Calculated properties

PBE+D3 gives cubic caesium lead chloride in Pm-3m, No. 221 a theoretical E$_g$ (direct) of 1.861 eV.

HSE06 predicts that rhombohedral MgSSeSn in R3m, No. 160 (constrained to the MgPbSSe lattice) has a theoretical E$_g$ (direct) of 1.212 eV.

PBEsol gives a free-standing 2D crystal of zinc(II) chloride a theoretical E$_g$ (direct) of 4.634 eV.

PBE+D3 predicts that tetragonal O$_4$SiSn in P-42$_1$m, No. 113 (biaxially strained by +1.5% in the (001) plane) has a theoretical E$_g$ (direct) of 1.435 eV.

PBE gives cubic RbCdF3 in Pm-3m a theoretical E$_g$ (direct) of 4.744 eV.

PBE0 predicts that monoclinic AlAs$_4$In$_5$P$_2$ in Pm, No. 6 (biaxially strained by -0.8% in the (001) plane) has a theoretical E$_g$ (direct) of 1.525 eV.

GW (G0W0@LDA) gives cubic gallium mononitride (under biaxial strain of +3% in the (001) plane, other dimensions fixed) a theoretical E$_g$ (direct) of 2.437 eV. Measurements on unstrained GaN (zincblende, F-43m) find a band gap of 3.3 eV (0 K).

HSE06@PBE gives rhombohedral SSb$_2$Te$_2$ in R3m, No. 160 (biaxially strained by +2.25% in the (0001) plane) a theoretical E$_g$ (direct) of 0.452 eV.

HSE06 gives cubic titanium orthosilicate in F-43m, No. 216 a theoretical E$_g$ (direct) of 6.117 eV.

optB86b-vdW+U predicts that hexagonal AgAl$_2$CuO$_4$ in P-6m2, No. 187 (at a pressure of 9 GPa) has a theoretical E$_g$ (direct) of 2.725 eV.

TPSS predicts that tetragonal Ga$_2$N$_5$Sc$_3$ in I4/mmm, No. 139 has a theoretical E$_g$ (direct) of 0.454 eV.

GW (G0W0@PBE) gives cubic C$_4$Si$_3$Sn in P-43m, No. 215 a theoretical E$_g$ (direct) of 2.473 eV.

AM05 predicts that CaIn2Te4 in I-4 has a theoretical E$_g$ (direct) of 1.524 eV.

PBE0@PBE predicts that a sheet of BiOI (+1% uniaxial strain along a shortest lattice vector) has a theoretical E$_g$ (direct) of 3.578 eV.

HSE06@PBE gives rhombohedral Al$_3$InO$_6$ in R3, No. 146 a theoretical E$_g$ (direct) of 5.553 eV.

GW (G0W0@PBE) predicts that monoclinic NbO$_8$Sc$_2$Ta in P2, No. 3 has a theoretical E$_g$ (direct) of 5.418 eV.

PBEsol predicts that a free-standing 2D crystal of Hf$_4$S$_5$Se$_3$ (both in-plane lattice constants changed by +2.4%) has a theoretical E$_g$ (direct) of 0.907 eV.

PBE0@PBE gives YGe2TaO8 in I-4m2 a theoretical E$_g$ (direct) of 6.239 eV.

PBE gives orthorhombic O$_6$PbSrTi$_2$ in Pmm2, No. 25 a theoretical E$_g$ (direct) of 2.853 eV.

GW (G0W0@PBE) predicts that ilmenite-type magnesium metasilicate has a theoretical E$_g$ (direct) of 9.264 eV. Experimentally, MgSiO3 (enstatite, Pbca) has a band gap of 8.8 eV (300 K, normal-incidence specular reflectance).

PBEsol predicts that tetragonal MoO$_6$S in P42$_1$2, No. 90 has a theoretical E$_g$ (direct) of 0.331 eV.

GW (G0W0@PBE) predicts that wurtzite BP in P63mc (-0.5% biaxial strain in the (0001) plane) has a theoretical E$_g$ (direct) of 3.643 eV. Experiment gives BP (F-43m) a smallest direct gap of 4.25 eV (film, photo- and electroreflectance).

LDA gives trigonal AsIn$_3$P$_2$ in P3m1, No. 156 (biaxially strained by +0.75% in the (0001) plane) (remark: doubtful: the gap is so narrow that the bands may be crossed or inverted) a theoretical E$_g$ (direct) of 0.139 eV.

PBE0@PBE predicts that monoclinic zinc tin trioxide in C2/m, No. 12 (under uniaxial strain of +3.6% in the [010] direction) has a theoretical E$_g$ (direct) of 3.164 eV. When unstrained ZnSnO3 (R-3) is measured, the optical gap is 3.7 eV (at an unstated temperature, by optical absorption).